{"compound": "zinc-blende carborundum", "method": "optB88-vdW", "volume [Å³ per atom]": 10.5, "lab value": "volume = 10.35 Å³/atom (diffraction)"}
{"compound": "Pb2SeTe", "space_group": "R-3m", "method": "LDA", "volume [Å³ per atom]": 29.5}
{"compound": "AlO3Sc", "space_group": "P3m1", "method": "PBE", "volume [Å³ per atom]": 11.8, "lab value": "AlO3Sc (Pnma): volume = 9.30 Å³/atom (293 K, diffraction)"}
{"compound": "Pb4SSe3", "space_group": "Pmmm", "method": "r2SCAN", "volume [Å³ per atom]": 28.8}